Computed values

r2SCAN, at 300 K with vibrations gives barium gadolinium zinc germanide (BaGdZn₂Ge₂) [No. 194] a volume at 300 K with vibrations by r2SCAN of 24.27 Å³ per atom.
r2SCAN, at 300 K with vibrations predicts that Th2Zn17-type Sm₂Fe₁₅Al₂ [No. 166] has a volume at 300 K with vibrations by r2SCAN of 14.39 Å³ per atom.
r2SCAN+rVV10, at 300 K with vibrations predicts that cubic AlN [No. 216] has a volume at 300 K with vibrations by r2SCAN of 10.49 Å³ per atom. As measured, AlN (P63mc) has a volume of 10.43 Å³/atom (diffraction).
r2SCAN, at 300 K with vibrations gives yttrium zirconium nitride (YZr₄N₄) [No. 87] a volume at 300 K with vibrations by r2SCAN of 14.13 Å³ per atom.
r2SCAN, at 300 K with vibrations gives intermetallic NdRhIn₂ [No. 63] a volume at 300 K with vibrations by r2SCAN of 22.84 Å³ per atom.
r2SCAN+rVV10, at 300 K with vibrations gives AgCuZnGeTe₄ [No. 82] a volume at 300 K with vibrations by r2SCAN of 28.55 Å³ per atom.
r2SCAN+rVV10, at 300 K with vibrations predicts that magnesium cadmium zinc telluride (MgCdZn₂Te₄) [No. 121] has a volume at 300 K with vibrations by r2SCAN of 31.18 Å³ per atom.
r2SCAN, at 300 K with vibrations predicts that Pd5PbAs [P4/mmm] has a volume at 300 K with vibrations by r2SCAN of 16.99 Å³ per atom.